Simulation summary

CoSbO3 (P4/nmm) was studied in r2SCAN+U+rVV10, where its V/N equals 12.9 A^3/atom. Within r2SCAN+rVV10, Mo₃Te₅ (P6₃/mmc) is found to have a V/N of 24.6 A^3/atom. Within r2SCAN+rVV10, Au₅Ge₂As₃ (I4/mmm) is found to have a V/N of 19.1 A^3/atom. Within r2SCAN+rVV10, CuZrNbO5 (P21/c) (no spin) is found to have a V/N of 11.9 A^3/atom. Sb₂SiS₅ (P1̄) was studied in r2SCAN+rVV10, where its V/N equals 25.7 A^3/atom. Ti8Ta18Mn (Im-3m) was studied in r²SCAN, where its V/N equals 17.7 A^3/atom. Th₅NiN₄ (Cmcm) was studied in r²SCAN, where its V/N equals 18.0 A^3/atom. MoCoSrN₃ (Pna2₁) was studied in r²SCAN, where its V/N equals 13.9 A^3/atom. Within r²SCAN, Tm₄B₃C₄ (P1̄) is found to have a V/N of 12.9 A^3/atom. CoV₂H₆ (I4/mmm) was studied in r²SCAN, where its V/N equals 6.3 A^3/atom. Sr3RhO5 (Immm) was studied in r²SCAN, where its V/N equals 14.6 A^3/atom. Within r²SCAN, alpha-gallium(III) oxide (non-spin-polarized) is found to have a V/N of 9.6 A^3/atom. Experimentally, Ga2O3 (C2/m) has a volume of 10.44 Å³/atom (273 K, diffraction). Within r2SCAN+U, FeCu₂F₆ (P1̄) is found to have a V/N of 11.7 A^3/atom. Within r2SCAN+rVV10, Be₂ZrC₂ (P3̄m1) is found to have a V/N of 9.4 A^3/atom. Within r²SCAN, CaNF (C2/m) is found to have a V/N of 13.2 A^3/atom. Within r2SCAN+U, YAlB₂O₆ (R3̄) is found to have a V/N of 9.7 A^3/atom. CaSrO₂ (R3̄m) (non-spin-polarized) was studied in r²SCAN, where its V/N equals 15.4 A^3/atom. GaZnTe₂I (Cm) was studied in r2SCAN+rVV10, where its V/N equals 32.1 A^3/atom. NiLu₂O₄ (Pnma) was studied in r2SCAN+U, where its V/N equals 11.6 A^3/atom. Within r²SCAN, PbMoO₄ (lead(II) molybdate) (P1̄) is found to have a V/N of 15.2 A^3/atom. In the lab, PbMoO4 (I41/a) shows a volume of 14.88 Å³/atom (diffraction). Within r²SCAN, Y3Sc2Al3O12 (Ia-3d) is found to have a V/N of 11.7 A^3/atom. Measurements on Y3Sc2Al3O12 (Ia-3d) find a volume of 11.55 Å³/atom (diffraction). PdNbO4 (P21/c) (no spin) was studied in r²SCAN, where its V/N equals 11.5 A^3/atom. MoRuAu₂O₆ (C2) was studied in r²SCAN, where its V/N equals 14.9 A^3/atom. Within r²SCAN, ε-diiron nitride is found to have a V/N of 10.1 A^3/atom. When Fe2N (P-31m) is measured, the volume is 9.75 Å³/atom (diffraction).